With DFT-r2SCAN, we obtain for the (11-20) surface of Ru2Rh2Co3 (R3m) (5.2 Å film) (remark: doubtful) a density of states within about 0.2 eV of the Fermi level of 0.946 states/eV per atom, a spin polarisation near the Fermi level of -35.67 % and a largest spin moment on one atom of 2.207 μB.

With MACE-MPA-0 (machine-learned potential), we obtain for orthorhombic ordered Na0.75Li0.25S (C222) a transverse speed of sound in a polycrystal of 2.339 km/s and an elastic Debye temperature of 262.7 K.

Calculations on a neutral vacancy on the hafnium sublattice in cubic ordered Hf0.5Ti0.5Zn (Fm-3m) (supercell size: 32 atoms, reference: pure elements) with DFT-HSE06 (remark: doubtful: it includes the strain energy of another functional's geometry) yield a formation energy of 1.70 eV.

Calculations on the (10-10) face of hexagonal Mg3Y2Cu (P63/mmc) (film thickness 5.1 Å) with r2SCAN+SOC (remark: doubtful) yield a density of states within about 0.2 eV of the Fermi level of 0.970 states/eV per atom.

Calculations on a neutral aluminum-on-molybdenum antisite (site 1 of 2) in tetragonal Mo5RuAl2 (P-4m2) (supercell size: 32 atoms, reference: pure elements) with r2SCAN+rVV10 yield a formation energy of -0.24 eV.

With DFT-PBEsol, we obtain for the (0001) face of rhombohedral Ni3AuSb8 (R-3) (film thickness 3.6 Å) a surface energy of 0.60 J/m2.

With HISS, we obtain for the (100) face of orthorhombic KP (P212121) (film thickness 12.0 Å) (remark: doubtful: the gap is so narrow that the bands may be crossed or inverted) a calculated band gap of 0.07 eV.

With PBEsol+DMFT, we obtain for hexagonal Nb2Mn3Ge (P63/mmc) a largest lasting moment of a d shell in the paramagnet of 1.046 μB and a largest instantaneous moment of a d shell of 2.215 μB.

With DFT-r2SCAN, we obtain for a neutral vacancy on the silver sublattice (site 1 of 4) in monoclinic Au4Ag7Sb (C2/m) (calculated in a cell of 36 atoms) a mean outward shift of the defect site's first shell of neighbours of -0.048 Å and a largest shift of a host atom of 0.108 Å.

Calculations on the (111) face of L12 YbTl3 (film thickness 8.2 Å) with SevenNet-l3i5 (machine-learned potential) yield a surface energy of 0.28 J/m2.

With DFT-PBEsol, we obtain for substitutional cadmium on the tellurium site (4-fold site) in tetragonal Ga2Te5 (I4/m) (1 in every 20 substituted) a calculated widest gap near the Fermi level of 0.667 eV and a calculated gap between filled and empty levels of 0.667 eV. Experiment gives Ga2Te5 (I4/m) a smallest direct gap of 1.36 eV (film, optical absorption corrected for scattering).

Calculations on orthorhombic PrGeSi (Imma) with DFT-PBEsol (remark: doubtful: the cells may differ in a second way, such as a distortion that only some of them made, so their differences needn't come from the stated change) yield a magnetic moment of 0.73 μB/atom.

With DFT-PBEsol, we obtain for a neutral indium-on-gold antisite (next to 2 Au, 2 In and 4 Sb) in monoclinic InAu2Sb (Pm) (calculated in a cell of 32 atoms) a density of states within about 0.4 eV of the Fermi level of 0.365 states/eV per atom.

With DFT-HSE06, we obtain for a neutral Zr vacancy in ZrVO4 (C2/m) (36-atom cell) a mean outward shift of the defect site's first shell of neighbours of 0.183 Å and a largest shift of a host atom of 0.511 Å.

With DFT-r2SCAN, we obtain for monoclinic NbW2S5Te (Cm) a density of states within about 0.4 eV of the Fermi level of 0.359 states/eV per atom.

Calculations on substitutional arsenic on the phosphorus site in orthorhombic SrGaP (Pnma) (1 in every 8 substituted) with MACE-MPA-0 (machine-learned potential) yield a substitution energy of 0.08 eV.